Simulation summary

DFT (r2SCAN) gives NaAcS2 (No. 166) a magnetic moment of 0.00 Bohr magnetons per atom.
DFT (PBEsol) gives the (001) surface of Y6GaS4 (Cmcm) a work function φ of 3.36 eV.
DFT (r2SCAN) gives Ruddlesden-Popper Ba2SnO4 (No. 139) a Wulff shape elongation of 1, a flatness of the Wulff construction of 1.6, a percentage area of the main crystallographic form in the equilibrium habit of 46 %, a weighted surface energy of the Wulff shape of 0.80 J/m2, a nanoparticle formation energy (size 5 nm) of -2.495 eV atom⁻¹ and an equilibrium crystal shape (ECS) sphericity Ψ of 0.85.
DFT (r2SCAN) gives Ca4Se3 (No. 166) a theoretical band gap of 0.00 eV.
r2SCAN+rVV10 predicts that TaVReS6 (P1) has a G-modulus of 37 GPa and a Young's modulus of 92 GPa.
r2SCAN+rVV10 predicts that CrB-type HfPt has a ΔE_f of -1.21 eV atom⁻¹. Measurements on it find a formation enthalpy of -226 kJ/mol, or -1.171 eV/atom (experimental value quoted from Gachon et al.).
DFT (r2SCAN) predicts that the (100) surface of TiSn7O16 (Immm) has a surface energy of 1.25 J/m2.
DFT (r2SCAN) predicts that Ni12Pt2Si7 (No. 174) has a theoretical band gap of 0.00 eV.
DFT (r2SCAN) gives CdAlBiTe (Pmn21) (elements: metals) a formation energy E_f of the most favorable swap defect between two different elements of 0.52 eV.
r2SCAN+rVV10 gives Mn2Ga2Se5 (No. 164) a theoretical direct gap E_g^dir of 0.41 eV.
r2SCAN+rVV10 predicts that a (100)-oriented surface of YSb15Br48 (No. 8) has a surface energy of 0.19 J/m2.
the study of adsorption in HSE06 (starting from r2SCAN's structures) predicts that a (110)-oriented surface of ordered Sr0.8Ca0.2O (No. 87) has an energy of fluorine adsorption with the Heyd–Scuseria–Ernzerhof (HSE06) functional of 0.051 eV.
DFT (r2SCAN) gives Ca2Pd3Au4 (No. 69) a ΔE_f of -0.62 eV atom⁻¹.
DFT (r2SCAN) predicts that the (010) surface of ScReAl (Cmcm) has a work function φ of 4.09 eV.
DD-r2SCANH with spin-orbit coupling predicts that RbCu2VS4 (No. 40) has a theoretical band gap of 2.55 eV. Measurements on it find a band gap of 1.45 eV (optical measurement).
B3LYP predicts that Lu7Bi8RhO32 (C2) (remark: with spin-orbit coupling) has an energy relative to competing phases of 98 meV/atom.